PbHgS2 (No. 12) was studied in DFT (r2SCAN) (remark: doubtful: the gap is so narrow that the bands may be crossed or inverted), where its calculated direct band gap equals 0.811 eV. Within r²SCAN+D3(BJ), 2H-zinc sulfide is found to have a direction-averaged hole mass mh (harmonic mean) of 0.498 m0. Experimentally, it has a hole mass of 1.4 m_e (along c, top). Within DFT (r2SCAN), MoReS2Te2 (Cm) (+1.2% shear strain between [001] and [010]) is found to have a density of states within about 0.4 eV of the Fermi energy of 0.235 states/eV per atom. Within PET-OMat-S (machine-learned potential), CePd2Al3In5 (No. 8) (+1.5% biaxial strain parallel to (100)) is found to have an energy relative to the unstrained structure of 2.816 meV/atom and an avg. in-plane stress (+ = tension) of 1.431 GPa. Within SevenNet-0 (machine-learned potential), Li4Ta3NbO12 (No. 229) (remark: without LO-TO splitting) is found to have a top zone-centre optical mode of 942 1/cm. Al6Si5 (No. 167) (-1% uniaxial strain parallel to [0001]) was studied in DFT (PBEsol), where its V/N equals 19.0 Å3/atom. W2MoSe6 (P-6m2) (+1.5% biaxial strain in the (0001) plane) was studied in SCAN, where its calculated bandgap equals 1.03 eV. CuRu4Ni3 (No. 10) was studied in hybrid DFT (HSE06), where its V/N equals 12.2 Å3/atom. C6H6N4O2 (P-1) (+1.5% biaxial strain in the (001) plane) was studied in rVV10, where its V/N equals 9.2 Å3/atom. As measured, unstrained C6H6N4O2 (P-1) has a volume of 9.31 Å³/atom (153 K, diffraction). TiMnPdCd (No. 47) (+1.5% biaxial (010) strain at constant perpendicular cell length) was studied in PBEsol+DMFT, where its largest long-lived d-shell local moment in the paramagnetic state equals 2.196 μB and its largest unscreened (instantaneous) d-shell local moment equals 2.838 μB. Within hybrid DFT (HSE06), B2AsBi (No. 160) is found to have a calculated direct band gap of 0.845 eV. Within PET-OMat-S (machine-learned potential), Mg2Co2Ga3 (No. 12) (-2% biaxial strain parallel to (001)) is found to have a V/N of 15.3 Å3/atom. Within DFT (r2SCAN), rock-salt niobium carbide (No. 225) (sheared by +1.12% between the [110] and [001] axes) is found to have a calculated bandgap of 0.00 eV. As measured, unstrained NbC (NaCl type, Fm-3m) has a band gap of 0 eV (a metal, no gap). Mo2Co5Ni (Amm2) was studied in hybrid DFT (HSE06), where its net magnetic moment μ equals 0.69 μB per atom. ZrTa2SnSe8 (No. 10) (+2% uniaxial strain parallel to [010]) was studied in r²SCAN+rVV10, where its b-axis lattice constant equals 3.732 Å. cadmium fluoride (CdF2) (No. 62) (keeping the CaF2 lattice) was studied in DFT (PBEsol) (remark: doubtful), where its direction-averaged hole mass mh (harmonic mean) equals 5.080 m0.